{"formula": "WRuNi2", "sg": "No. 65", "xc": "GAM", "calculated band gap [eV]": 0.0}
{"formula": "PdAg7", "sg": "No. 225", "case": "lattice parameters set to PdZn7 values", "xc": "r²SCAN", "density of states within about 0.2 eV of the Fermi energy [states/eV per atom]": 0.211}
{"formula": "alpha-cristobalite silica", "case": "+1% (001) biaxial strain", "xc": "MACE-MPA-0 (machine-learned potential)", "average volume per atom [Å³ per atom]": 16, "measured": "unstrained SiO2 (P41212): volume = 14.36 Å³/atom (301 K, diffraction)"}
{"formula": "MgScSe2", "sg": "R-3m", "xc": "HSE", "bulk modulus K [GPa]": 75}
{"formula": "Ba2Ga2Al2Se5S3", "sg": "No. 1", "xc": "PET-OMat-S (machine-learned potential)", "modulus of rigidity (Hill average) [GPa]": 14.43, "Young's modulus (Voigt–Reuss–Hill average) [GPa]": 36.51, "highest Gamma-point phonon wavenumber of the calculated cell [cm⁻¹]": 439.9, "E_mix (ref. BaGaAlS4 and BaGaAlSe4, both P4/nbm) [meV atom⁻¹]": 5.075, "Voigt-Reuss-Hill Poisson ratio ν_VRH": 0.265, "longitudinal sound velocity vl (polycrystalline) [km s⁻¹]": 3.388}
{"formula": "CoAl4", "sg": "No. 166", "xc": "r²SCAN", "length of lattice vector a [angstrom]": 2.784, "cell length c [angstrom]": 32.25, "calculated density [g/cm³]": 3.842, "nearest-neighbor distance averaged over all atoms [angstrom]": 2.583}
{"formula": "Ba2ZrSnO6", "sg": "No. 225", "xc": "SevenNet-l3i5 (machine-learned potential)", "remark": "doubtful: the cell and its end members may not have kept one structure", "E_mix (ref. BaZrO3 and BaSnO3, both I4/mcm) [meV atom⁻¹]": -26.43}
{"formula": "Pd2AuIn3", "sg": "P-3m1", "xc": "DFT-LDA", "formation energy [eV atom⁻¹]": -0.4}
{"formula": "platinum monoboride (PtB)", "sg": "No. 62", "case": "lattice parameters set to NiB values", "xc": "HISS", "density of states within about 0.2 eV of the Fermi energy [states/eV per atom]": 0.175}
{"formula": "In5As4Sb", "sg": "R3m", "case": "+1.5% uniaxial strain along [11-20]", "xc": "HSE", "calculated band gap [eV]": 0.0}
{"formula": "MgZnSe2", "sg": "No. 122", "xc": "DD-PBE0", "calculated min. direct gap [eV]": 3.098}
{"formula": "Ca3MgCu2", "sg": "No. 123", "case": "+1% (100) biaxial strain", "xc": "PET-OMat-S (machine-learned potential)", "remark": "without LO-TO splitting", "ω_max(Γ) [cm⁻¹]": 191}
{"formula": "YMnCoGe2", "sg": "F222", "xc": "DFT-LDA", "remark": "doubtful: the result may owe much to the strain of another method's geometry", "net magnetic moment μ [μ_B/atom]": 0.6}
{"formula": "In3PAs2", "sg": "No. 186", "xc": "PET-MAD-S 1.6 (machine-learned potential)", "average volume per atom [Å³ per atom]": 27}
{"formula": "Hf2WN3", "sg": "Immm", "case": "on the lattice of Hf2CrN3", "xc": "GGA-PBEsol", "wavenumber of the lowest-lying optical phonon at the Brillouin zone centre (negative if imaginary) [cm⁻¹]": -93.16}
{"formula": "TiCu5Sb", "sg": "P4/mmm", "xc": "LAK", "density of states within about 0.2 eV of the Fermi energy [states/eV per atom]": 0.702}
{"formula": "NaHgI3", "sg": "No. 12", "xc": "DFT-LDA", "calculated band gap [eV]": 1.4}
{"formula": "Sc2InGaN4", "sg": "Amm2", "xc": "r²SCAN", "length of lattice vector a [angstrom]": 3.410, "length of lattice vector b [angstrom]": 6.847, "cell length c [angstrom]": 9.550, "calculated density [g/cm³]": 4.922, "nearest-neighbor distance averaged over all atoms [angstrom]": 2.034, "mean bond length at the Sc site for 4-fold coordination [angstrom]": 2.092}
{"formula": "CoNi2Cu", "sg": "No. 166", "xc": "GGA-PBEsol", "stiffness matrix element C12 [GPa]": 149.9, "stiffness matrix element C13 [GPa]": 118.8, "stiffness matrix element C33 [GPa]": 398.0, "stiffness matrix element C44 [GPa]": 80.30, "largest atomic spin magnetic moment [μB]": 1.680, "Voigt-Reuss-Hill Poisson ratio ν_VRH": 0.303}
{"formula": "LaY2Cd", "sg": "No. 123", "case": "lattice parameters set to LaY2In values", "xc": "r²SCAN", "nearest-neighbor distance averaged over all atoms [angstrom]": 3.340, "average Cd-site bond length (12 nearest neighbors) [angstrom]": 3.376}
{"formula": "TaIr2B4", "sg": "No. 71", "xc": "r²SCAN", "calculated density [g/cm³]": 14.88, "nearest-neighbor distance averaged over all atoms [angstrom]": 2.026, "length of lattice vector a [angstrom]": 3.213, "length of lattice vector b [angstrom]": 3.298, "cell length c [angstrom]": 12.82, "average Ir-site bond length (7 nearest neighbors) [angstrom]": 2.282}
{"formula": "CsRb3Se2", "sg": "No. 115", "xc": "HSE", "calculated band gap [eV]": 2.6}
{"formula": "Hg3Mg2Se5", "sg": "No. 160", "xc": "r²SCAN", "calculated band gap [eV]": 0.2}
{"formula": "chalcopyrite silver gallium telluride", "case": "uniaxial [110] strain of -2.25%", "xc": "r²SCAN", "wavenumber of the lowest-lying optical phonon at the Brillouin zone centre (negative if imaginary) [cm⁻¹]": 29.78}